r²SCAN+D3(BJ) predicts that orthorhombic SiSe$_2$ in Ibam (biaxially strained by -0.5% in the (100) plane) has a largest Si–ligand distance in the first coordination shell of 2.279 Å and a strain along the (100) plane normal of 0.284 %. SevenNet-l3i5 (machine-learned potential) gives Ga3 In1 O6 in Cm (biaxially strained by +1% in the (010) plane) a strain-induced change in total energy of 1.957 meV/atom and a mean biaxial stress (tension positive) of 2.609 GPa. PET-MAD-S 1.6 (machine-learned potential) gives Ge4 Hf1 O16 Si2 Zr1 in C2/m (biaxially strained by -1.5% in the (001) plane) a strain-induced change in total energy of 5.348 meV/atom and a mean biaxial stress (tension positive) of -5.904 GPa. r2SCAN gives ZrWO5 in Pm (+2% biaxial strain in the (001) plane) a harmonic average of the effective mass of holes over crystal directions of 2.077 m_0 and a mean biaxial stress (tension positive) of 5.764 GPa. PBEsol predicts that WMoCo6 in P-6m2 (+5.4% shear strain between [1-100] and [0001]) has a nearest-neighbor distance averaged over all atoms of 2.422 Å, a shortest center-to-vertex distance in the W coordination polyhedron of 2.457 Å and a largest W–ligand distance in the first coordination shell of 2.584 Å. optB86b-vdW gives Al1 Ga2 In3 P6 in P31m (biaxially strained by -1% in the (0001) plane) an effective mass of electrons of 0.13 m_0. PBE gives Ge2 Ti1 Zr1 in Pmmn a density of 6.614 g/cm^3, a nearest-neighbor distance averaged over all atoms of 2.673 Å, an a-axis lattice constant of 3.829 Å, a lattice constant b of 7.536 Å, a lattice parameter c of 4.948 Å and a Zr-site bond length averaged over the 12 nearest neighbours of 2.988 Å. PET-OMat-S+D3(BJ) (machine-learned potential) predicts that LiAgCl2 in R3m has a V/N of 23 Å3/atom. r2SCAN predicts that Cs1 Lu1 O8 S2 in C2/m (biaxially strained by +1% in the (100) plane) has an effective mass of electrons of 0.55 m_0. PBEsol gives In2 N7 Sc5 in Immm (uniaxially strained by -1.6% along [100]) a V/N of 11 Å3/atom. LDA predicts that Zr2Ti3N5 in R-3m (+1.5% shear strain between [0001] and [1-100]) has a nearest-neighbor distance averaged over all atoms of 2.124 Å, a shortest center-to-vertex distance in the Ti coordination polyhedron of 2.102 Å and a largest Ti–ligand distance in the first coordination shell of 2.128 Å. vdW-DF predicts that N2 O1 Zr2 in I4/mmm has a maximum zone-centre vibrational frequency of the computational cell of 791.0 cm⁻¹. PBE+U predicts that KPdFeF5 in Imma has a V/N of 16 Å3/atom. HSE06@PBE predicts that Mo1 S1 Te1 in R3m has a theoretical band gap E$_g$ of 0.7 eV. CHGNet 0.3.0 (machine-learned potential) predicts that O3-NaScO$_2$ (biaxially strained by +3% in the (0001) plane) has a V/N of 12 Å3/atom. As measured, unstrained NaScO2 (R-3m) has a volume of 11.77 Å³/atom (diffraction). RPBE gives Co2 S6 Ta9 in P-62m (biaxially strained by -0.75% in the (0001) plane) an average DOS within approximately ±0.4 eV of the Fermi level of 0.521 states/eV per atom.